Calculated properties

When In6AlP5As2 in R3m (under biaxial strain of +1.5% in the (0001) plane) is calculated with PBEsol (remark: doubtful: the gap is so narrow that the bands may be inverted), the me* is 0.03 m₀.

When a 2D sheet of Zr2S3Se is calculated with LDA (VWN) (remark: doubtful), the me* is 1.39 m₀.

We ran PBEsol on Sr2ScNbO6 in P4/mmm (remark: doubtful) and found that its me* is 0.42 m₀.

We ran PBE on sodium hydroxide in Pbcm (under biaxial strain of +1.5% in the (010) plane) and found that its me* is 0.43 m₀.

We ran revPBE+D3(BJ)+U on LiAuO in I4/mmm and found that its me* is 0.55 m₀.

We ran PBE on Li2GeTeO6 in R3 (under biaxial strain of +1% in the (0001) plane) and found that its me* is 0.56 m₀.

We ran PBE on MgCdTe2 in P3m1 (under +1.5% shear between [1-100] and [0001]) and found that its me* is 0.11 m₀.

When a 2D sheet of Zr2Se3S (biaxially strained in plane by +1.5%) is calculated with GFN1-xTB (tight binding) (remark: doubtful), the me* is 1.16 m₀.

We ran PBEsol on 4H-silicon (under biaxial strain of +3% in the (11-20) plane) (remark: doubtful: the gap is so narrow that the bands may be inverted) and found that its me* is 0.35 m₀. As measured, unstrained Si (Fd-3m) has an electron mass of 0.26 mₑ (a conductivity mass).

When BaCaTi2O6 in Imm2 is calculated with r2SCAN, the me* is 0.92 m₀.

When GeSiO4 in C2 (under biaxial strain of -0.8% in the (001) plane) is calculated with LDA, the me* is 0.55 m₀.

When WMoSe2Te2 in P-6m2 (under biaxial strain of +2.4% in the (0001) plane) is calculated with LDA (remark: doubtful: the gap is so narrow that the bands may be inverted), the me* is 0.61 m₀.

We ran PBEsol on HgZn5S6 in Pm and found that its me* is 0.14 m₀.

When InGaAl2S5O in P1 (under biaxial strain of +3% in the (001) plane) is calculated with PBEsol, the me* is 0.18 m₀.

We ran PBEsol on BaPbTi2O6 in Pmm2 (under biaxial strain of -1.6% in the (010) plane) (remark: doubtful) and found that its me* is 0.66 m₀.

We ran LDA on ScGe2SbTe5 in P3m1 (under biaxial strain of -1.5% in the (0001) plane) and found that its me* is 0.38 m₀.